According to r2SCAN-L, CuTiB (Cmcm, No. 63) has a cell volume per atom of 10.9 A^3/atom.
According to r2SCAN meta-GGA, AlMo5 (Cmmm) (-0.75% biaxial strain in the (010) plane) has a largest Mo–ligand distance in the first coordination shell of 3.294 Å and an out-of-plane strain ε_⊥ for the (010) orientation of 0.803 %.
At the HSE06 hybrid DFT level, SnPb₂HgS₄ (Cmmm, No. 65) shows a calculated band-gap energy of 0.00 eV.
According to GLLB-SC, β-CuCNS (R3m, No. 160) (-1% biaxial strain in the (10-10) plane) has a calculated minimum direct band gap of 4.154 eV. Experimentally, CuCNS (rhombohedral beta-CuCNS, R3m) has a smallest direct gap of 3.84 eV (film, UV-vis absorption).